First-principles data

PET-OMat-S (machine-learned potential) gives Ti2IrNiCu2Al2 (P-4m2) a bulk modulus of 158 GPa.

MACE-MPA-0 (machine-learned potential) gives La2AlSi (Pmc21) a bulk modulus of 48 GPa.

PET-OMat-S (machine-learned potential) gives Nb4SiGeC2 (P-6m2, hexagonal) a bulk modulus of 194 GPa.

GGA-PBEsol gives Ra2MgSeO6 (Fm-3m, cubic) a bulk modulus of 121 GPa.

GGA-PBEsol predicts that tetragonal barium tungsten oxide has a bulk modulus of 63 GPa. In experiments on BaWO4 (I41/a), the bulk modulus is 57 GPa (scheelite, powder x-ray diffraction under pressure).

PET-OMAD-S (machine-learned potential) predicts that V5RuGe2 (P-4m2) has a bulk modulus of 194 GPa.

GGA-PBEsol predicts that LaLiOSe (P4/nmm, tetragonal) has a bulk modulus of 63 GPa.

r²SCAN gives BaLa2TiO6 (R3, rhombohedral) a bulk modulus of 96 GPa.